Computed values

ordered Mg0.25Hg0.75S (P-43m), interstitial H, in the growth limit that most favours this defect by r2SCAN+rVV10 with HSE06 band edges → formation energy with Fermi level in mid gap 0.63 eV
ZnBa2Si2O7 (C2/c), interstitial H by hybrid DFT (HSE06) → transition level above valence band (+1/-1) 4.05 eV, transition level below conduction band (+1/-1) 1.87 eV
Y2MgHfO6 (P21/c), (10-1) surface, ending in 2 O over O, from the bulk band edges by hybrid DFT (HSE06) → electron affinity 0.57 eV
SnPtTe (Pca21), Br-for-Te substitution by hybrid DFT (HSE06) (remark: further charges may be stable) → transition level above valence band (+1/0) 0.17 eV, transition level below conduction band (+1/0) 0.00 eV
ordered Mg0.25Cd0.75O (Pmmm), Mg vacancy, in the growth limit that most favours this defect by r2SCAN with HSE06 band edges (remark: further charges may be stable) → formation energy with Fermi level at valence band top (charge +2) 2.85 eV, formation energy with Fermi level at valence band top (charge 0) 3.09 eV, formation energy with Fermi level at valence band top (charge -2) 3.18 eV
SnPtCa (100) surface (Pnma), Ca-terminated, with Sn beneath by DFT (r2SCAN) → tensile surface stress averaged over directions 1.1 N/m
Mg2B24C (110) surface (P-4n2), terminated by a half layer of B, with 2 B beneath, from the bulk band edges by DFT (r2SCAN) → electron affinity 3.81 eV
C8H6CdCl2N4 (Cmcm) by r2SCAN+rVV10 → volume 11.9 Å³ per atom [measured: volume = 12.29 Å³/atom (223 K, diffraction)]